DFT results

Within PET-OMat-S (machine-learned potential), $\mathrm{Li_{i}}^{0}$ in TaSiC$_2$ (#160) (28 atoms per supercell, pure elements as reference) is found to have a formation energy E$_f$ of -0.03 eV.
Within DFT-PBEsol, the (001) surface plane of scheelite-type WPbO$_4$ (14.9 Å thick layer) is found to have a mean distance to the closest neighbouring atom of 1.916 Å, a separation of the film's two opposite outermost atomic planes of 13.65 Å and a separation of the closest pair of atoms of 1.753 Å.
The (010) surface plane of Pt$_3$NiSi$_4$ (platinum nickel silicide) (#11) (8.8 Å thick layer) was studied in DFT (LDA), where its theoretical band-gap energy equals 0.00 eV.
MoFe2Al (I4/mmm) was studied in DFT-r2SCAN, where its density of states within about 0.4 eV of the Fermi energy equals 0.567 states/eV per atom and its largest local magnetic moment (spin contribution) equals 2.190 μ_B.
In experiments on TaC (Fm-3m), the volume is 11.04 Å³/atom (diffraction). rock-salt TaC (Fm-3m) was studied in DFT (LDA), where its V/N equals 10.7 A^3/atom.
Within DFT-PBEsol, the (0001) surface of CoNi3 (P63/mmc) (4.0 Å film) is found to have a density of states within about 0.2 eV of the Fermi energy of 1.553 states/eV per atom, a near-E$_F$ spin polarization of -76.58 % and a largest local magnetic moment (spin contribution) of 1.799 μ_B.
$\mathrm{Zn_{Cd}}^{0}$ (site 3 of 3) in ordered Cd$_{0.5}$Zn$_{0.5}$S (#156) (supercell size: 36 atoms) was studied in HSE06@PBE, where its theoretical max. energy gap near E$_F$ equals 2.389 eV and its theoretical E$_{gap}$ (HOMO-LUMO) equals 2.389 eV.
Within MACE-MPA-0 (machine-learned potential), the (11-20) surface plane of Cd$_2$ZnTe$_3$ (cadmium zinc telluride) (#156) (9.0 Å thick layer) is found to have an E$_{surf}$ of 0.15 J m-2.
$\mathrm{v_{Ge}}^{0}$ in HfGeTe$_4$ (#36) (supercell size: 36 atoms) was studied in DFT-HSE06 (remark: doubtful), where its total spin magnetic moment of the cell equals 0.000 μ_B.
Within DFT-PBEsol, the (100) surface plane of TiSiO$_4$ (#31) (8.5 Å thick layer) is found to have an electron affinity of 4.12 eV.
A free-standing 2D crystal of WO$_2$ (tungsten oxide) (#194) (3 ML) was studied in rev-vdW-DF2, where its mean distance to the closest neighbouring atom equals 2.051 Å, its out-of-plane distance between the outermost atoms equals 12.58 Å and its average layer spacing d$_{avg}$ equals 5.051 Å.
The (010) surface plane of Hg$_2$ZnTe$_3$ (mercury zinc telluride) (#44) (20.6 Å thick layer) was studied in DFT-r2SCAN, where its E$_{surf}$ equals 0.16 J m-2.